{"formula": "Zr2N", "sg": "I4_1/amd", "case": "+4.5% (001) biaxial strain", "xc": "PET-OMat-S (machine-learned potential)", "remark": "without LO-TO splitting", "highest-frequency Γ mode without LO–TO splitting [cm⁻¹]": 541}
{"formula": "CdSnZn2Te4", "sg": "C2/m", "xc": "PET-MAD-S 1.6 (machine-learned potential)", "remark": "without LO-TO splitting", "highest-frequency Γ mode without LO–TO splitting [cm⁻¹]": 141}
{"formula": "Sr2CoO3", "sg": "Immm", "xc": "HSE06", "remark": "without LO-TO splitting", "highest-frequency Γ mode without LO–TO splitting [cm⁻¹]": 557}
{"formula": "MgLi2SiSSe3", "sg": "Cm", "xc": "GGA-PBEsol", "remark": "without LO-TO splitting", "highest-frequency Γ mode without LO–TO splitting [cm⁻¹]": 486}
{"formula": "Pb5SnS4Se2", "sg": "P-3m1", "xc": "PET-OMAD-S (machine-learned potential)", "remark": "without LO-TO splitting", "highest-frequency Γ mode without LO–TO splitting [cm⁻¹]": 218}
{"formula": "CaIrO3-type magnesium metasilicate", "xc": "HISS", "remark": "without LO-TO splitting", "highest-frequency Γ mode without LO–TO splitting [cm⁻¹]": 866, "measured": "MgSiO3 (R-3): highest zone-centre phonon = 802 cm⁻¹ (powder, 293 K, Raman spectroscopy)"}
{"formula": "CsZnTlF4", "sg": "I4mm", "xc": "HSE06", "remark": "without LO-TO splitting", "highest-frequency Γ mode without LO–TO splitting [cm⁻¹]": 390}
{"formula": "Hf3NbC2N2", "sg": "Cmmm", "xc": "GGA-PBEsol", "remark": "without LO-TO splitting", "highest-frequency Γ mode without LO–TO splitting [cm⁻¹]": 686}
{"formula": "SnCd4Se2Te3", "sg": "R3m", "xc": "PET-OMAD-S (machine-learned potential)", "remark": "without LO-TO splitting", "highest-frequency Γ mode without LO–TO splitting [cm⁻¹]": 146}
{"formula": "HfVPtS6", "sg": "P3m1", "case": "in the HfNbPtS6 lattice", "xc": "rVV10", "remark": "without LO-TO splitting", "highest-frequency Γ mode without LO–TO splitting [cm⁻¹]": 328}
{"formula": "Mg2CuInSe4", "sg": "I-42m", "xc": "GGA-PBEsol", "remark": "without LO-TO splitting", "highest-frequency Γ mode without LO–TO splitting [cm⁻¹]": 291}
{"formula": "PbZn4Te3Se2", "sg": "C2/m", "xc": "PET-MAD-S 1.6 (machine-learned potential)", "remark": "without LO-TO splitting", "highest-frequency Γ mode without LO–TO splitting [cm⁻¹]": 175}
{"formula": "L10 AuCu", "sg": "P4/mmm", "case": "+2% uniaxial strain along [100]", "xc": "GGA-PBEsol", "remark": "without LO-TO splitting", "highest-frequency Γ mode without LO–TO splitting [cm⁻¹]": 203}
{"formula": "chalcopyrite silver indium telluride", "case": "-2.4% (100) biaxial strain", "xc": "LDA", "remark": "without LO-TO splitting", "highest-frequency Γ mode without LO–TO splitting [cm⁻¹]": 180, "measured": "unstrained AgInTe2 (I-42d): highest zone-centre phonon = 168 cm⁻¹ (far-infrared reflectivity)"}
{"formula": "Be3HgTe4", "sg": "P-43m", "xc": "GGA-PBEsol", "remark": "without LO-TO splitting", "highest-frequency Γ mode without LO–TO splitting [cm⁻¹]": 474}
{"formula": "AuGeSb", "sg": "P2_13", "case": "in the AuSnSb lattice", "xc": "HSE06", "remark": "without LO-TO splitting", "highest-frequency Γ mode without LO–TO splitting [cm⁻¹]": 169}
{"formula": "ZnTeO4", "sg": "P2/c", "xc": "HSE06", "remark": "without LO-TO splitting", "highest-frequency Γ mode without LO–TO splitting [cm⁻¹]": 813}
{"formula": "CsCl-type KH", "sg": "Pm-3m", "case": "+2.4% biaxial strain in the (001) plane", "xc": "r2SCAN+D4", "remark": "without LO-TO splitting", "highest-frequency Γ mode without LO–TO splitting [cm⁻¹]": 410}
{"formula": "LuTaAs2", "sg": "P6_3/mmc", "xc": "GGA-PBEsol", "remark": "without LO-TO splitting", "highest-frequency Γ mode without LO–TO splitting [cm⁻¹]": 248}
{"formula": "chalcopyrite copper gallium selenide", "case": "+2.25% (110) biaxial strain", "xc": "r²SCAN", "remark": "without LO-TO splitting", "highest-frequency Γ mode without LO–TO splitting [cm⁻¹]": 236, "measured": "unstrained CuGaSe2 (I-42d): highest zone-centre phonon = 257 cm⁻¹ (polarised infrared reflectivity)"}
{"formula": "Be2CdZn2S5", "sg": "R3m", "xc": "GGA-PBEsol", "remark": "without LO-TO splitting", "highest-frequency Γ mode without LO–TO splitting [cm⁻¹]": 625}
{"formula": "KYPo2", "sg": "P6_3/mmc", "xc": "PET-MAD-S 1.6 (machine-learned potential)", "remark": "without LO-TO splitting", "highest-frequency Γ mode without LO–TO splitting [cm⁻¹]": 173}
{"formula": "AuCuAl2Se4", "sg": "I-4", "case": "+1.12% shear strain between [100] and [001]", "xc": "GGA-PBEsol", "remark": "without LO-TO splitting", "highest-frequency Γ mode without LO–TO splitting [cm⁻¹]": 361}
{"formula": "alpha-vanadia", "sg": "Pmmn", "case": "ε_biax = +3% in the (100) plane, all other strains zero", "xc": "r²SCAN", "remark": "without LO-TO splitting", "highest-frequency Γ mode without LO–TO splitting [cm⁻¹]": 1057, "measured": "unstrained V2O5 (Pmmn): highest zone-centre phonon = 992 cm⁻¹ (Raman spectroscopy)"}
{"formula": "palladium monogermanide", "sg": "P2_13", "case": "at 5 GPa", "xc": "optB88-vdW", "remark": "without LO-TO splitting", "highest-frequency Γ mode without LO–TO splitting [cm⁻¹]": 179}
{"formula": "NbPt", "sg": "Pmma", "case": "+5.4% shear strain between [010] and [001]", "xc": "SG4", "remark": "without LO-TO splitting", "highest-frequency Γ mode without LO–TO splitting [cm⁻¹]": 217}
{"formula": "Ti2Se3", "sg": "R-3c", "xc": "HISS", "remark": "without LO-TO splitting", "highest-frequency Γ mode without LO–TO splitting [cm⁻¹]": 390}
{"formula": "TiVGe", "sg": "I4/mmm", "case": "-0.5% [100] uniaxial strain", "xc": "r²SCAN", "remark": "without LO-TO splitting", "highest-frequency Γ mode without LO–TO splitting [cm⁻¹]": 323}
{"formula": "Y2ZnIn", "sg": "Fm-3m", "xc": "CHGNet 0.3.0 (machine-learned potential)", "remark": "without LO-TO splitting", "highest-frequency Γ mode without LO–TO splitting [cm⁻¹]": 97}
{"formula": "CaCu4In", "sg": "F-43m", "case": "+0.75% [001] uniaxial strain", "xc": "HSE03", "remark": "without LO-TO splitting", "highest-frequency Γ mode without LO–TO splitting [cm⁻¹]": 231}
{"formula": "HfRu2Ge", "sg": "P4/mmm", "xc": "GGA-PBEsol", "remark": "without LO-TO splitting", "highest-frequency Γ mode without LO–TO splitting [cm⁻¹]": 237}
{"formula": "KNS3", "sg": "R3m", "xc": "HSE06", "remark": "without LO-TO splitting", "highest-frequency Γ mode without LO–TO splitting [cm⁻¹]": 856}